We ran r2SCAN on NaBa2SrTi2Ta2O12 (R-3m) and found that its density is 6.73 g/cm3, its decomposition energy (negative if stable) is 13 meV atom⁻¹, its E_coh is 6.56 eV/atom and its total DOS at the Fermi energy is 0.12 per eV per atom.

When La2O2(O2) (C2/m) is calculated with r2SCAN, quasi-harmonic to first order, the α_V/3 at 300 K (r2SCAN) is 9.6 ppm/°C, the average linear thermal expansion coefficient from 300 to 1000 K calculated with r2SCAN is 10.5 ppm/°C, the mode-averaged Grüneisen parameter at 300 K calculated with the r²SCAN functional is 1.60, the thermal pressure coefficient αK_T at 300 K calculated with r²SCAN is 3.56 MPa/K, the coefficient of thermal expansion α_a in the a direction at 300 K calculated with r2SCAN is 10.2 ppm/°C and the α_b (300 K, r2SCAN) is 2.4 ppm/°C.

We ran r2SCAN+rVV10 on a (10-10)-oriented surface of caesium dithionate (Cs2S2O6) (P63mc) and found that its surface energy γ is 0.29 J/m^2.

When a (100)-oriented K4ZnSeS2 surface (P21) is calculated with r2SCAN, the surface energy γ is 0.22 J/m^2.

We ran r2SCAN with the gap of G0W0 from r2SCAN, with independent particles on ordered ZnGeSb1.5As0.5 (C2) (gap: G0W0, wavelength: 365, period: 100, width: 30, height: 150) and found that its n_film(365 nm) is 3.67 and its thin-film extinction coefficient (k) at λ = 365 nm is 2.07.

We ran r2SCAN on ScIr3H (Pm-3m) and found that its magnetic moment per atom is 0.00 Bohr magnetons per atom.

When MnFeSi2 (P21) (double counting: fixed, bands: r2scan, kelvin: 600, wavelength: 5000) is calculated with r2SCAN+DMFT at 600 K with a fixed double counting, the energy gap of the paramagnetic phase in the DMFT optical-response calculation is 0.0 eV, the reflectance at a wavelength of 5000 nm from dynamical mean-field theory is 74 %, the absorption coefficient at a wavelength of 5000 nm from dynamical mean-field theory is 16.3 per μm, the ∫σ_DMFT(ω)dω/∫σ_band(ω)dω for ħω below 0.5 eV is 92 %, the solar absorptance α_s of a planar surface (DMFT) is 54 % and the T_vis of a 10 nm metal film from DMFT is 30 %.

We ran HSE06 on Pb2FeOsO6 (I4mm) and found that its V/N is 13.0 Å3/atom.

We ran r2SCAN on tantalum orthoborate (TaBO4) (I41/amd) (temperature: 300) and found that its r2SCAN-BTE phonon thermal conductivity at 300 K, maximised over all directions is 51.80 W/mK, its isotopically pure average lattice thermal conductivity at 300 K (r2SCAN, BTE) is 46.16 W/mK, its four-phonon scattering fraction for heat-carrying modes at 300 K from the Boltzmann transport equation with r2SCAN is 2.5 %, its cutoff MFP giving half of the total lattice thermal conductivity at 300 K by the BTE with the r2SCAN meta-GGA is 186.5 nm, its a-axis lattice thermal conductivity at 300 K (r2SCAN, phonon BTE) is 43.10 W/mK and its κ_lat,b (300 K, BTE, r2SCAN) is 43.10 W/mK.

When V2Co3Sn2 (R3m) is calculated with r2SCAN, the G is 71 GPa and the Young's modulus is 187 GPa.

When Li2TiMoO6 (R3) is calculated with r2SCAN, the incompressibility is 112 GPa.

We ran r2SCAN+rVV10 on Bi17Te2 (R-3m) and found that its formation enthalpy is -0.04 eV/atom.

We ran r2SCAN+rVV10 on hafnium molybdate (HfMo2O8) (R-3) and found that its incompressibility is 10 GPa.

When GeSi11C12 (P-4m2) (carriers: electrons) is calculated with HSE06 with spin-orbit coupling where it matters, over all directions, the CBM effective mass is 0.33 mₑ.

We ran r2SCAN on ordered Ge0.5Si0.5P (R3m) and found that its magnetic moment per atom is 0.00 Bohr magnetons per atom.

When Zn3AsP (I41/acd) (temperature: 300) is calculated with Boltzmann equation in PET-MAD, on a structure that the potential relaxed and DFT didn't, the mean ratio of phonon linewidth to phonon frequency at 300 K from the Boltzmann equation with MLIP force constants is 15.85 %.

When patronite vanadium tetrasulphide is calculated with an independent-particle absorption spectrum (r2SCAN+rVV10, shifted to HSE06's gap), the photovoltaic efficiency limit for an absorber thickness of 30 nm is 2.1 %, the calculated absorption onset relative to the band gap is 0.27 eV, the optical anisotropy Δn (589 nm) is 0.366 and the refractive index at a wavelength of 589 nm is 2.72.

We ran r2SCAN+U on Sr7Mn4O15 (I4/mmm) (remark: without scattering by spins) and found that its r2SCAN+U BTE mean phonon thermal conductivity at 300 K neglecting phonon-isotope scattering is 8.31 W/mK.

When the (001) surface of Hf4NiPt3 (Pmm2) (no spin) is calculated with r2SCAN, the surface energy γ is 1.76 J/m^2.

We ran r2SCAN on Y2TeI2 (R-3m) and found that its minimum ħω_p over polarizations is 0.39 eV, its median-to-maximum ratio of the plasma frequencies along the three principal axes is 1, its total solar absorptance of a smooth, flat surface is 54 %, its visible light transmittance of a film 200 nm thick is 1 %, its plasmonic FOM (−Re ε/Im ε) at 555 nm is 0.95 and its 555 nm reflectivity is 53 %.

We ran Boltzmann equation in r2SCAN on PbCeTeO6 (P212121) (temperature: 300) and found that its κ_l,avg (300 K, phonon BTE, r2SCAN) is 1.95 W/mK, its smallest eigenvalue of the κ_L tensor at 300 K (r2SCAN-BTE) is 1.67 W/mK, its κ_L anisotropy (max/min) at 300 K from the r²SCAN phonon BTE is 1.28, its average relative linewidth ⟨Γ/ω⟩ at 300 K from the r2SCAN phonon Boltzmann equation is 2.42 % and its fraction of the phonon thermal conductivity carried by interband tunneling at 300 K (r2SCAN BTE) is 18.91 %.

When ordered Mg0.5Zn0.5O (P3m1) is calculated with HSE06, the calculated minimum direct band gap is 3.53 eV, the density is 4.26 g/cm3 and the decomposition energy (negative if stable) is 42 meV atom⁻¹. In the lab, Mg0.5Zn0.5O (alloy, P63mc) shows a band gap of 4.5 eV (film).

When AcRhC2 (P41) is calculated with r2SCAN, the magnetic moment per atom is 0.00 Bohr magnetons per atom.

We ran r2SCAN0 on GeSi8As7 (P2/m) and found that its magnetic moment per atom is 0.00 Bohr magnetons per atom.

We ran r2SCAN on CdIn2GeN4 (I-42m) and found that its magnetic moment per atom is 0.00 Bohr magnetons per atom.

When a (10-13)-oriented Cr3Tc2C4 surface (P63/mmc) (non-spin-polarized) is calculated with r2SCAN, the workfunction is 4.77 eV.

We ran G0W0 from HSE06 with spin-orbit coupling on scandium sesquitelluride (Sc2Te3) (C2/m) (start: HSE06) and found that its energy margin of the class assignment at the G0W0 level is 0.69 eV and its E_inv (G0W0, negative for inverted bands) is 0.69 eV.

When CaLaGa4 (P6/mmm) is calculated with vdW-DF-cx, the V/N is 22.8 Å3/atom.

We ran r2SCAN on CaTi3N4 (P63/mmc) and found that its magnetic moment per atom is 0.00 Bohr magnetons per atom.

When LiMn2Te3 (P6322) is calculated with r2SCAN, the incompressibility is 50 GPa.

When KGeSb (P63mc) (temperature: 300, bands: hse06, carriers: electrons, doping: 19) is calculated with strained cells' levels (r2SCAN, without spin-orbit coupling), the deformation potential Ξ of the conduction band is 3.3 eV.

We ran r2SCAN+rVV10 with independent particles and HSE06's gap, where absorption reaches 1 per μm on (B3P4H16)(BF4) (Cm) (gap: HSE06, wavelength: 589, thickness: 500) (remark: by direct transitions alone, 0.02 eV above the indirect gap) and found that its threshold energy hν for an absorption coefficient of 1 per micron is 6.93 eV.